Calculated properties

r2SCAN+D3(BJ) gives ordered GaSe0.5S0.5 (R3m) a lattice constant a of 3.667 Å, a lattice constant c of 23.63 Å, a density of 4.534 g/cm³, a mean distance to the nearest neighbour of 2.392 Å, a shortest distance from S to its first shell of neighbours of 2.355 Å and a longest distance from S to its first shell of neighbours of 2.355 Å.
r²SCAN predicts that Ca4SrTe5 (R-3m) has a mean electron effective mass of 0.36 m_e.
PBEsol predicts that Pb2Nd2ZnW2O12 (R-3) has a net magnetic moment of 0.32 μB/atom.
PBEsol gives Ga2AsTe (P63/mmc) a density of 6.655 g/cm³, a mean distance to the nearest neighbour of 2.715 Å, a lattice constant a of 3.868 Å, a lattice constant c of 13.17 Å and a mean distance from the Ga site to its 6 nearest neighbours of 2.780 Å.
PBEsol predicts that RbCuAlF6 (P312) (remark: doubtful: the average over energy may be far from the value at the Fermi level itself, and can even change the other way) has a density of states within about 0.2 eV of the Fermi level of 0.582 states/eV per atom.
Measurements on unstrained NpSi (Pnma) find a volume of 21.18 Å³/atom (diffraction). PBEsol predicts that NpSi (P21/m) ((100) plane strained biaxially by +4.5%) (remark: doubtful: this method may have relaxed the cell to another structure than the given one) has a volume of 19.6 Å³/atom.
PET-OMat-S (machine-learned potential) gives Co2RhAl4 (R-3m) a lowest optical phonon at the zone centre (negative if imaginary) of 154.3 cm⁻¹.
HSE06 gives MgLa2HfO6 (R-3) a calculated band gap of 6.38 eV.